formula, space group, case, method, remark, result, experiment
cadmium mercury zinc telluride Cd2Hg2ZnTe5, I-4m2, "(100)-oriented surface, 4.5 Å film", HSE06, -, mean distance to the nearest neighbour 2.709 Å; distance between the film's outermost nuclei 2.904 Å; shortest distance between two atoms 2.579 Å, -
MAX-phase Ti2GaC, -, "point defect Bi_{Ti}, 1 in 16", PBEsol, -, substitution energy 5.16 eV, -
ZnAlPS, -, "(11-20)-oriented slab, about 13 Å thick (on the ordered crystal's own axes), with As for the outermost P", sX-LDA, -, electron affinity 4.18 eV, -
Y-Ni-In-Ga compound Y3NiIn2Ga3, P31m, "point defect Al_{Ga}, 1 in 9", MACE-MPA-0 (machine-learned potential), -, substitution energy 0.03 eV, -
Ge3SnSi4, Cm, -, r²SCAN, -, calculated band gap 0.66 eV, -
GeSi13, R3, "neutral Si interstitial, 28-atom cell", DSH, -, calculated gap between filled and empty levels 0.052 eV, -
scandium indium oxide Sc3InO, Pm-3m, "point defect v_{In}^0, 35-atom cell", r²SCAN, -, density of states within about 0.4 eV of the Fermi level 0.700 states/eV per atom, -
Mn2CoAl, P4mm, "(110) surface, 8.0 Å film", PBEsol, doubtful, surface energy 2.54 J/m², -
ilmenite cadmium metastannate, R-3, "point defect Ca_{Sn}, 1 in 8", PBEsol, -, substitution energy 1.49 eV, -
Ti-W-Co compound Ti4WCo3, P4/mmm, "(110)-oriented surface, 4.3 Å film", r²SCAN, -, density of states within about 0.2 eV of the Fermi level 0.871 states/eV per atom, -
titanium vanadium silicide Ti2V3Si4, P21/c, "(010)-oriented surface, 12.8 Å film", LDA, -, calculated band gap 0.00 eV, -
rubidium titanium selenide RbTiSe2, C2/c, "(001)-oriented surface, 11.0 Å film", HSE06, -, surface energy 0.57 J/m², -
Au-Zn compound AuZn5, P21/m, "(010)-oriented surface, 12.0 Å film", PBEsol, -, work function 4.10 eV, -
Nb4Ru5Zn, P4/mmm, "neutral Nb-on-Ru antisite (next to 8 Nb and 6 Ru), 40-atom cell", r2SCAN+D3(BJ)-ATM, -, density of states within about 0.4 eV of the Fermi level 0.785 states/eV per atom, -
SrAg2S2, P-3m1, -, HLE17, -, calculated band gap 1.93 eV, -
Mg-Nb-Rh compound MgNb2Rh3, P4/mmm, "(110)-oriented surface, 6.2 Å film", HSE06, doubtful: it includes the strain energy of another functional's geometry, surface energy 2.07 J/m², -
Rh-Cu compound RhCu4, I4/m, "point defect O_{i}^0, 30-atom cell, Rh-rich", AM05, doubtful: it includes the strain energy of another functional's geometry, formation energy 0.19 eV, -
HfSnS2Te2, P2/m, -, rev-vdW-DF2, -, density of states within about 0.2 eV of the Fermi level 0.231 states/eV per atom, -
Pb4SnSSe4, I4/m, -, LAK, doubtful: it includes the strain energy of another functional's geometry, formation energy -0.59 eV per atom, -
Ti-Ta-Mn compound TiTaMn, I4mm, "(100)-oriented surface, 10.6 Å film", r²SCAN, -, calculated band gap 0.00 eV, -
cobalt phosphoselenide (CoPSe), P213, "(001)-oriented surface, 11.0 Å film", PBEsol, -, ionization potential 4.97 eV, -
Ta-Ru-Cu compound Ta5Ru6Cu, Immm, "(001)-oriented surface, 6.6 Å film", r2SCAN+D3(BJ)+SOC, -, work function 4.88 eV, -
BaZnAl3, I-4m2, "(100) surface, 11.2 Å film", PBEsol, -, density of states within about 0.2 eV of the Fermi level 0.501 states/eV per atom, -
Pt-Pd-Cu compound Pt4PdCu7, P-3m1, "point defect Mn_{Cu} (site 1 of 4), 14.3% Mn", WC, -, density of states within about 0.4 eV of the Fermi level 0.575 states/eV per atom; spin polarisation near the Fermi level 1.16 %; net spin moment of the cell 4.02 μB; largest spin moment on one atom 3.482 μB, -
In3AlAsSb3, P3m1, "Si substituting for As, 1 in 4", BEEF-vdW, -, density of states within about 0.4 eV of the Fermi level 0.186 states/eV per atom, -
Ba4AgZn, P4/mmm, "Mg substituting for Zn, 1 in 4", r²SCAN, -, substitution energy 0.48 eV, -
In5S7, C2/m, -, MS-B86bl, -, calculated band gap 0.00 eV, -
zeta′-Au5Sn, -, "point defect Ni_{Sn}, 1 in 4", HSE06, "doubtful: a missing or small moment may come from starting with too little spin, or none", density of states within about 0.4 eV of the Fermi level 0.324 states/eV per atom, -
magnesium cadmium zinc sulfide Mg6CdZnS8, P4/mmm, "point defect As_{S} (next to 6 Mg), 1 in 16", vdW-DF2, doubtful: it includes the strain energy of another functional's geometry, substitution energy 3.42 eV, -
rubidium lithium chloride RbLiCl2, Cmcm, -, HSE06, -, calculated widest gap near the Fermi level 6.516 eV; calculated gap between filled and empty levels 6.516 eV, -
Hf-Cu-Al compound Hf3Cu2Al7, C2/m, "point defect Ag_{Cu}, 1 in 6", r²SCAN, -, lattice constant a 9.099 Å; lattice constant b 5.255 Å; lattice constant c 8.694 Å; mean distance from the doped site to its 6 nearest neighbours 2.564 Å; change in volume per atom 1.126 %, -
alpha-germanium monoselenide, -, "point defect Zn_{Ge}, 1 in 16", HSEsol, -, calculated widest gap near the Fermi level 1.462 eV; calculated gap between filled and empty levels 1.462 eV, undoped GeSe (Pnma): band gap 1.2 eV (optical)